DFT results

The point defect $\mathrm{Va_{Nb}}^{0}$ (next to 5 C) in hexagonal TiNbCN (space group P-6m2) (36-atom supercell, referenced to the pure elements) was studied in AM05 (remark: doubtful: it includes the strain energy of another functional's geometry), where its formation energy equals 4.86 eV.
Within DFT (PBEsol), the point defect $\mathrm{As_{Si}}$ (next to 4 Ni and 5 Pd) in monoclinic PdNiSi (space group Cm) (1/9 substitution) is found to have a substitution energy of 1.08 eV.
Within DFT (r2SCAN), the point defect $\mathrm{Va_{La}}^{0}$ in hexagonal LaIr$_3$Ge$_2$ (space group P6/mmm) (36-atom simulation cell) is found to have a density of states within about 0.4 eV of the Fermi level of 0.380 states/eV per atom.
Within DFT (r2SCAN), the (0 1 0) facet of monoclinic Nb$_4$As$_3$P (space group Cm) (film thickness 5.1 Å) is found to have a density of states within about 0.2 eV of the Fermi level of 0.687 states/eV per atom.
Within CHGNet 0.3.0 (machine-learned potential), the (1 0 0) facet of rutile vanadium dioxide (space group P4$_2$/mnm) (film thickness 4.5 Å) is found to have a surface energy of 0.50 J/m².
Experiment gives Ni3In2S2 (R-3m) a = 5.37, c = 13.53 Å (shandite, 300 K, hexagonal setting, X-ray diffraction). Within DFT (PBE), Ni3In2S2 (space group R-3m) is found to have a lattice constant a of 5.436 Å and a lattice constant c of 13.64 Å.
A sheet of SnPt4Se10 (space group C2/m) (1 layer) was studied in PBE+D3(BJ), where its mean distance to the nearest neighbour equals 2.529 Å, its height between the outermost atoms equals 3.060 Å, its lattice constant a equals 3.732 Å and its lattice constant b equals 32.20 Å.
Within PET-MAD-S 1.6 (machine-learned potential), trigonal Ga$_2$AlAs$_3$ (space group P3m1) is found to have a volume of 22.8 Å³ per atom.
Within DFT (PBE), the point defect $\mathrm{Ga_{Pd}}$ in tetragonal PdAu (space group P4/nmm) (1/16 substitution) is found to have a lattice constant a of 2.854 Å, a lattice constant c of 8.141 Å, a mean distance from the doped site to its 12 nearest neighbours of 2.825 Å and a change in volume per atom of -0.078 %.
monoclinic Zr$_3$TaSe$_8$ (space group P2/m) was studied in optB88-vdW (remark: doubtful: it includes the strain energy of another functional's geometry), where its formation energy equals -1.24 eV per atom.
Within PBE+SOC, trigonal Pb$_2$SiGeSn$_2$ (space group P3m1) is found to have a density of states within about 0.4 eV of the Fermi level of 0.158 states/eV per atom.
Within DFT (PBE), the (001) surface of PtPd2 (space group I4/mmm) (5.9 Å film) is found to have a density of states within about 0.2 eV of the Fermi level of 2.267 states/eV per atom.
Within DFT (PBEsol), a neutral C vacancy (site 2 of 3) in Si2GeC (space group P1) (36-atom cell, from the pure elements) is found to have a formation energy of 1.39 eV.
Within r²SCAN+D3(BJ), Sr2GaSbO6 (space group I4/m) (remark: doubtful: it includes the strain energy of another functional's geometry) is found to have a formation energy of -2.54 eV per atom.
Within DFT (PBEsol), the (1 0 0) facet of monoclinic SiGeO$_4$ (space group P2$_1$) (film thickness 4.4 Å) is found to have an ionization potential of 8.27 eV.
Within DFT (PBE), the (1 1 0) facet of B2 ruthenium aluminide (space group Pm-3m) (film thickness 6.4 Å) is found to have a work function of 4.71 eV.
The (100) surface of matlockite-type BaFCl (space group P4/nmm) (4.4 Å film) was studied in DFT (PBE), where its ionization potential equals 7.38 eV.
Within SevenNet-l3i5 (machine-learned potential), the point defect $\mathrm{Va_{Sn}}^{0}$ (site 1 of 2) in monoclinic SnSi$_4$ (space group Cm) (Si-rich limit, 30-atom supercell) is found to have a formation energy of 2.19 eV.
The point defect $\mathrm{Cl_{O}}$ (site 2 of 4) in monoclinic Ga$_2$Al$_2$SnO$_8$ (space group C2/m) (6.25% Cl-doped) was studied in DFT (r2SCAN), where its computed widest gap near the Fermi level equals 2.831 eV and its computed gap between filled and empty levels equals 0.000 eV.
A two-dimensional crystal of BiSbSe$_3$ was studied in PW91, where its electron affinity equals 4.77 eV.
A sheet of Sb2SeTe2 (space group R3m) (3 layers) was studied in r²SCAN+D3(BJ) (remark: doubtful), where its ionization potential equals 5.53 eV.
Sn substituting for Al (5-fold site) in LaAgAl3 (space group I4mm) (1 in 27) was studied in DFT (r2SCAN), where its density of states within about 0.4 eV of the Fermi level equals 0.276 states/eV per atom.
Within DFT-LDA, Li substituting for Na in Na2Ta4O11 (space group R-3c) (1 in 4) (remark: doubtful: it includes the strain energy of another functional's geometry) is found to have a substitution energy of 0.06 eV.
Ta2Nb2C3N (space group Cmm2) was studied in PET-OMAD-S (machine-learned potential), where its formation energy equals -0.56 eV per atom.
Within PET-OMat-S (machine-learned potential), the (111) surface of TiAg3 (space group Pm-3m) (4.7 Å film) is found to have a surface energy of 0.80 J/m².
orthorhombic InGa$_3$As$_2$Sb$_2$ (space group Fmm2) was studied in PET-MAD-S 1.6 (machine-learned potential), where its formation energy equals -0.30 eV per atom.
Within DFT (PBEsol), Al2In2P2AsSb (space group Pmm2) is found to have a bulk modulus of 64 GPa.
A sheet of BiSbTe3 (space group R3m) (3 layers) was studied in r²SCAN+rVV10 (remark: doubtful), where its electron affinity equals 4.27 eV.
The (0 0 1) facet of tetragonal K$_4$NaCl$_5$ (space group I4/m) (film thickness 9.2 Å) was studied in DFT (PBEsol), where its ionization potential equals 6.26 eV.
A film, in (001) orientation, of manganese phosphide (~9 Å thick, outermost P replaced by Te) was studied in PW91, where its density of states within about 0.2 eV of the Fermi level equals 0.626 states/eV per atom, its spin polarisation near the Fermi level equals -47.23 % and its largest spin moment on one atom equals 2.432 μB.
Within PET-MAD-S 1.6 (machine-learned potential), rhombohedral In$_5$PAs$_4$ (space group R3m) is found to have a volume of 27.9 Å³ per atom.
Within DFT (PBEsol), a film, in (110) orientation, of iron (~11 Å thick, outermost Fe replaced by Pd) (remark: doubtful) is found to have a computed band gap of 0.00 eV.